Calculations on SnSi$_{6}$C (Pm) ((100) in-plane biaxial strain of -1.5%) with r²SCAN (remark: without LO-TO splitting) yield a maximum zone-center phonon frequency (no LO-TO splitting) of 745 cm-1.
With PET-OMAD-S (machine-learned potential), we obtain for otavite (CdCO$_{3}$) (at p = 4.5 GPa) an elastic stiffness coefficient c$_{44}$ of 41.45 GPa, a Poisson's ratio ν$_{H}$ in the Hill approximation of 0.357, a polycrystalline longitudinal sound velocity of 5.733 km/s, a transverse elastic wave velocity in the polycrystal of 2.704 km/s and an elastic Debye temperature θ$_{D}$ of 408.1 K.
Calculations on Nb$_{4}$VN$_{5}$ (Amm2) with vdW-DF-cx yield a formation energy of -1.59 eV per atom.
With optB88-vdW, we obtain for ZnN$_{6}$ (P2$_{1}$/c) a computed E$_{g}$^dir of 3.850 eV.
With PET-OMAD-S (machine-learned potential), we obtain for NaBrF$_{2}$ (P6$_{3}$/mmc) (at p = 12 GPa) a cell volume per atom of 14.1 A^3/atom.
With MACE-MPA-0 (machine-learned potential), we obtain for NaMgSb (F$\bar{4}$3m) a cell volume per atom of 27.8 A^3/atom. In the lab, NaMgSb (P4/nmm) shows a volume of 27.57 Å³/atom (diffraction).
Calculations on HfTiSi2 (Amm2) with r²SCAN yield an intrinsic resistivity at 300 K of 15.7 micro-ohm cm.
With PBEsol, we obtain for rock-salt LaS a cell volume per atom of 24.5 A^3/atom. Experiment gives it a volume of 24.24 Å³/atom (diffraction).